Measurements on ZrSnF6 (P2/c) find a volume of 13.83 Å³/atom (295 K, diffraction). DFT (r2SCAN) predicts that zirconium tin fluoride (ZrSnF6) (P2/c, monoclinic) has a V/N of 14.0 Å³ per atom. DFT (r2SCAN) predicts that intermetallic CaPt5 (P6/mmm, hexagonal) has a V/N of 18.1 Å³ per atom.